Calculated properties

r²SCAN+rVV10 predicts that MnSr₂BaSe₄ in Cmcm has a gap slope with pressure of -51.5 meV/GPa, a calculated gap slope with log volume of 2.21 eV, a calculated least direct gap slope with log volume of 2.59 eV, a log moment slope with log volume of 0.09 and a hydrostatic bulk modulus of 42.9 GPa. r²SCAN+rVV10 predicts that Tm(OH)2Cl in Pnma (remark: 4f levels left out) has a gap slope with pressure of -1.5 meV/GPa, a calculated gap slope with log volume of 0.09 eV, a calculated least direct gap slope with log volume of 0.09 eV and a hydrostatic bulk modulus of 62.2 GPa. r²SCAN+rVV10 predicts that C₄H₂KN₅O₆ in P2₁/c has a gap slope with pressure of -105 meV/GPa, a calculated gap slope with log volume of 1.98 eV, a calculated least direct gap slope with log volume of 1.56 eV and a hydrostatic bulk modulus of 18.9 GPa. DFT (r2SCAN) gives Sn₃Sr₂O₈ in C2/m a gap slope with pressure of 46.6 meV/GPa, a calculated gap slope with log volume of -5.22 eV, a calculated least direct gap slope with log volume of -6.12 eV and a hydrostatic bulk modulus of 112 GPa. r²SCAN+rVV10 predicts that C9H14O4S in P-1 has a gap slope with pressure of -27.4 meV/GPa, a calculated gap slope with log volume of 0.35 eV, a calculated least direct gap slope with log volume of 0.29 eV and a hydrostatic bulk modulus of 12.8 GPa. r²SCAN+rVV10 predicts that Sn₃FeTe in Pm3̄m has a gap slope with pressure of -33.1 meV/GPa, a calculated gap slope with log volume of 2.62 eV, a calculated least direct gap slope with log volume of -0.61 eV and a hydrostatic bulk modulus of 79.2 GPa. r²SCAN+rVV10 predicts that OsY₄Br₄ in C2/c has a gap slope with pressure of -21.9 meV/GPa, a calculated gap slope with log volume of 0.90 eV and a hydrostatic bulk modulus of 41.0 GPa. r²SCAN+U predicts that Cr₄OF₁₁ in P1 has a gap slope with pressure of 0.2 meV/GPa, a calculated gap slope with log volume of -0.01 eV, a log moment slope with log volume of 0.05 and a hydrostatic bulk modulus of 45.6 GPa. r²SCAN+U predicts that MnIn(BF4)F2 in C2 has a gap slope with pressure of -494 meV/GPa, a calculated gap slope with log volume of 2.94 eV, a calculated least direct gap slope with log volume of -3.94 eV, a log moment slope with log volume of 0.00 and a hydrostatic bulk modulus of 6.0 GPa. r²SCAN+rVV10 predicts that CsAg3Se2 in C2/m has a gap slope with pressure of 11.2 meV/GPa, a calculated gap slope with log volume of -0.40 eV, a calculated least direct gap slope with log volume of -0.63 eV and a hydrostatic bulk modulus of 35.8 GPa. r²SCAN+U predicts that Fe₆Sr₄O₁₃ in Iba2 has a gap slope with pressure of -46.3 meV/GPa, a calculated gap slope with log volume of 5.70 eV, a calculated least direct gap slope with log volume of 5.91 eV, a log moment slope with log volume of 0.07 and a hydrostatic bulk modulus of 123 GPa. DFT (r2SCAN) gives PtPdF₆ in P2₁/c a gap slope with pressure of -1.5 meV/GPa, a calculated gap slope with log volume of 0.06 eV, a calculated least direct gap slope with log volume of -2.44 eV, a log moment slope with log volume of 0.00 and a hydrostatic bulk modulus of 38.4 GPa. r²SCAN+rVV10 predicts that C₂₂H₂₄CoN₄O₈ in P1̄ has a gap slope with pressure of -10.3 meV/GPa, a calculated gap slope with log volume of 0.17 eV, a calculated least direct gap slope with log volume of 0.18 eV, a log moment slope with log volume of -0.03 and a hydrostatic bulk modulus of 16.6 GPa. r²SCAN+rVV10 predicts that Ca₃SbTe in Cmce has a gap slope with pressure of -24.0 meV/GPa, a calculated gap slope with log volume of 0.89 eV, a calculated least direct gap slope with log volume of 0.31 eV and a hydrostatic bulk modulus of 37.3 GPa. DFT (r2SCAN) predicts that CsHgNO₃Cl₂ in P6₃/mmc has a gap slope with pressure of 206 meV/GPa, a calculated gap slope with log volume of -2.79 eV, a calculated least direct gap slope with log volume of -2.79 eV and a hydrostatic bulk modulus of 13.5 GPa. r²SCAN+rVV10 gives TeSeO in P2₁/m a gap slope with pressure of -92.7 meV/GPa, a calculated gap slope with log volume of 2.04 eV, a calculated least direct gap slope with log volume of 2.25 eV and a hydrostatic bulk modulus of 22.0 GPa. DFT (r2SCAN) predicts that BaZnAsF in P4/nmm has a gap slope with pressure of -0.2 meV/GPa, a calculated gap slope with log volume of 0.01 eV, a calculated least direct gap slope with log volume of 0.01 eV and a hydrostatic bulk modulus of 54.9 GPa. Experiment gives it a bulk modulus of 56 GPa (powder, synchrotron XRD in a diamond anvil cell to 17.5 GPa). r²SCAN+U gives InNi₂BiO₆ in R3 a gap slope with pressure of 0.6 meV/GPa, a calculated gap slope with log volume of -0.10 eV, a calculated least direct gap slope with log volume of -0.51 eV, a log moment slope with log volume of 0.10 and a hydrostatic bulk modulus of 163 GPa. DFT (r2SCAN) predicts that Ag₃PO₄ (silver phosphate) in I4̄2m has a gap slope with pressure of -8.2 meV/GPa, a calculated gap slope with log volume of 0.74 eV, a calculated least direct gap slope with log volume of 0.23 eV and a hydrostatic bulk modulus of 90.6 GPa. DFT (r2SCAN) predicts that YVO4 in P4/nbm has a gap slope with pressure of 0.5 meV/GPa, a calculated gap slope with log volume of -0.08 eV, a calculated least direct gap slope with log volume of -0.08 eV and a hydrostatic bulk modulus of 151 GPa. In experiments on YVO4 (I41/amd), the pressure slope of the gap is 18.7 meV/GPa (by optical absorption, on a single crystal) and the bulk modulus is 138 GPa. r²SCAN+rVV10 gives NaBNH5 in Pbca a gap slope with pressure of 72.5 meV/GPa, a calculated gap slope with log volume of -1.16 eV, a calculated least direct gap slope with log volume of -1.87 eV and a hydrostatic bulk modulus of 15.9 GPa. r²SCAN+rVV10 predicts that LiNO₃·3H₂O in Cmcm has a gap slope with pressure of 3.1 meV/GPa, a calculated gap slope with log volume of -0.07 eV, a calculated least direct gap slope with log volume of -0.40 eV and a hydrostatic bulk modulus of 23.2 GPa. r²SCAN+rVV10 gives Cu₂(NO₃)₄·5H₂O in C2/c a gap slope with pressure of -13.9 meV/GPa, a calculated gap slope with log volume of 0.34 eV, a calculated least direct gap slope with log volume of 0.34 eV, a log moment slope with log volume of 0.01 and a hydrostatic bulk modulus of 24.7 GPa. DFT (r2SCAN) predicts that Sn₂Ca₆O in Fm3̄m has a gap slope with pressure of -17.7 meV/GPa, a calculated gap slope with log volume of 0.77 eV, a calculated least direct gap slope with log volume of 1.37 eV and a hydrostatic bulk modulus of 43.8 GPa.